DFT results

[B3LYP] Ga3AlP2Sb2 (space group Cmm2), +1.5% uniaxial strain along [001]: volume = 25.6 Å³ per atom
[r²SCAN+SOC] CrB-type YGe (space group Cmcm, orthorhombic), uniaxial strain ∥ [100]: -3.6%: volume = 22.4 Å³ per atom
[DFT (r2SCAN)] epsilon-bismuth sesquioxide: volume = 18.2 Å³ per atom [observed: volume = 17.62 Å³/atom (293 K, diffraction)]
[r²SCAN+rVV10] ordered Ba3Mg0.5Zn0.5S4 (space group R32, rhombohedral): volume = 29.2 Å³ per atom
[SevenNet-0 (machine-learned potential)] FeSi-type RuGe, uniaxial strain ∥ [110]: +0.5%: volume = 14.7 Å³ per atom
[DFT-PBEsol] ordered Hf0.5Zr0.5TiN (space group Pm, monoclinic): volume = 13.7 Å³ per atom
[Stillinger-Weber (force field)] zinc-blende ZnSe (space group F-43m, cubic), uniaxial strain ∥ [110]: +2.25%: volume = 23.0 Å³ per atom [observed: unstrained ZnSe (F-43m): volume = 22.76 Å³/atom (diffraction)]
[DFT-PBEsol] Ba2ZnF6 (space group P-3m1, trigonal), uniaxial strain ∥ [0001]: +1.5%: volume = 14.3 Å³ per atom
[DFT (r2SCAN)] Sc2SiTe (space group R3m, rhombohedral): volume = 23.4 Å³ per atom
[r²SCAN+D3(BJ)-ATM] Cs2Rb2BeAsP (space group R3m, rhombohedral), +1.5% equibiaxial strain in (0001): volume = 40.0 Å³ per atom
[hybrid DFT (HSE06)] BaMgAg2 (space group R-3m, rhombohedral): volume = 29.4 Å³ per atom
[MS-PBEl] BaPBiO6 (space group P312, trigonal): volume = 15.0 Å³ per atom
[r²SCAN+D3(BJ)] HgS (mercury(II) sulfide) (space group C2, monoclinic): volume = 24.1 Å³ per atom [observed: HgS (F-43m): volume = 25.05 Å³/atom (diffraction)]
[PET-MAD-S 1.6 (machine-learned potential)] Nb2O5 (diniobium pentoxide) (space group Pmmn, orthorhombic): volume = 14.0 Å³ per atom [observed: Nb2O5 (C2/c): volume = 11.91 Å³/atom (diffraction)]
[DFT (r2SCAN)] MnSe (manganese monoselenide) (space group R-3m, rhombohedral): volume = 19.9 Å³ per atom [observed: MnSe (P63mc): volume = 24.70 Å³/atom (diffraction)]
[hybrid DFT (HSE06)] YFe2Ga2C (space group P4/mmm, tetragonal), +3% equibiaxial strain in (001): volume = 13.9 Å³ per atom